Simulation summary

compound & space group & system & method & remark & static εr & experimental value \\
\hline
ordered Mg0.5Zn0.5O & R-3m, no. 166 & +3% [11-20] uniaxial strain & DFT-PBEsol & - & 18.6 & - \\
tetragonal GeO2 & - & +1.5% biaxial strain parallel to (001) & DFT-PBE & doubtful & 17.3 & unstrained GeO2 (P42/mnm): static permittivity = 14.5 (single crystal, in the basal plane, infrared reflectance) \\
ordered BeSe0.75S0.25 & P-43m, no. 215 & ε_biax = -3% in the (111) plane, all other strains zero & DFT-PBE & - & 7.5 & - \\
Cd2GeSiO6 & R3 & - & DFT-r2SCAN & - & 12.1 & - \\
HfO2 & P3121, no. 152 & - & DFT (LDA) & - & 4.4 & HfO2 (phase not stated): static permittivity = 25 (bulk value) \\
Ge3N4 & Fd-3m, no. 227 & in the Si3N4 lattice & DFT-PBE & - & 12.1 & Ge3N4 (phase not stated): static permittivity = 6.5 (film) \\
tetragonal BeSO4 & - & P = 6 GPa & DFT-PBE & - & 4.5 & - \\
PbSb2O6 & P-31m, no. 162 & +1.6% biaxial strain parallel to (10-10) & DFT-PBEsol & - & 19.2 & - \\
MgSiN2 & R3m, no. 160 & - & DFT-PBEsol & - & 9.4 & MgSiN2 (Pna21): static permittivity = 10 (powder) \\
ordered ZnS0.5Se0.5 & P-4m2, no. 115 & +1.5% biaxial strain parallel to (110) & DFT-PBE & - & 10.3 & - \\
ordered Ga0.75Al0.25N & P-43m, no. 215 & -1% [111] uniaxial strain & DFT-PBEsol & - & 9.8 & - \\
GaBP2 & P3m1 & - & DFT-PBE & doubtful & 11.1 & - \\
AgGaAsCl & I212121 & - & DFT-PBE & doubtful & 15.7 & - \\
HfSn3O8 & Cmmm & -1% biaxial strain in the (001) plane & DFT-PBE & - & 14.9 & - \\
ordered YSc0.5In0.5N2 & C2/m, no. 12 & ε_biax = +2% in the (100) plane, all other strains zero & DFT-PBE & - & 78.4 & - \\
ordered Ge0.5Si2.5N4 & R-3m, no. 166 & - & DFT-PBEsol & - & 13.3 & - \\
rock-salt NaI & - & - & DFT-PBE & - & 8.3 & static permittivity = 7.28 (NaCl structure, 288 K, at 1 MHz) \\
half-Heusler ZrCoBi & - & +0.75% [110] uniaxial strain & DFT-PBEsol & - & 29.4 & - \\
ordered Sn0.25Si0.75O2 & Immm, no. 71 & - & DFT-PBEsol & doubtful: two programs disagree under PBEsol & 37.6 & - \\
wurtzite ZnO & P63mc & - & DFT-PBEsol & doubtful & 10.6 & static permittivity = 9.26 \\
15R-SiC & R3m, no. 160 & - & DFT-PBEsol & - & 10.6 & static permittivity = 9.7 (15R, in the basal plane) \\
AlYO3 & P3m1, no. 156 & +1% biaxial strain parallel to (0001) & DFT-PBEsol & - & 14.4 & unstrained AlYO3 (phase not stated): static permittivity = 16 (77 K, at 10 GHz) \\
willemite-II Si3N4 & - & P = 10 GPa & DFT-PBE & - & 9.4 & Si3N4 (amorphous) at ambient pressure: static permittivity = 7.5 (298 K) \\
SnTiSi2O8 & I-4m2, no. 119 & - & DFT-PBEsol & - & 16.4 & - \\
BaF2 & Pnma & on the lattice of PbF2 & DFT-PBEsol & - & 8.7 & unstrained BaF2 (cubic, Fm-3m): static permittivity = 7.33 (at 2 MHz) \\
ordered W0.5Mo0.5Se2 & Pmma, no. 51 & ε_biax = +1% in the (001) plane, all other strains zero & PBE+D3(BJ) & doubtful & 13.7 & - \\
In2Al3P4As & R3m & on the lattice of Ga2Al3P4As & DFT-r2SCAN & - & 10.1 & - \\
ordered Sn0.5Si0.5O2 & Cmmm, no. 65 & -0.75% biaxial strain parallel to (001) & DFT-PBEsol & - & 12.8 & - \\
ScLuO3 & P3m1, no. 156 & - & DFT-PBEsol & - & 21.5 & - \\
Lu2AsPO8 & I-4m2, no. 119 & - & DFT-PBEsol & - & 9.8 & - \\
Sr2HfSiO6 & Fm-3m, no. 225 & - & r2SCAN+D3(BJ)-ATM & - & 20.6 & - \\
nitratine (NaNO3) & R-3c & -0.75% biaxial strain in the (0001) plane & DFT-PBEsol & - & 5.5 & unstrained NaNO3 (R-3c): static permittivity = 5.2 (293 K) \\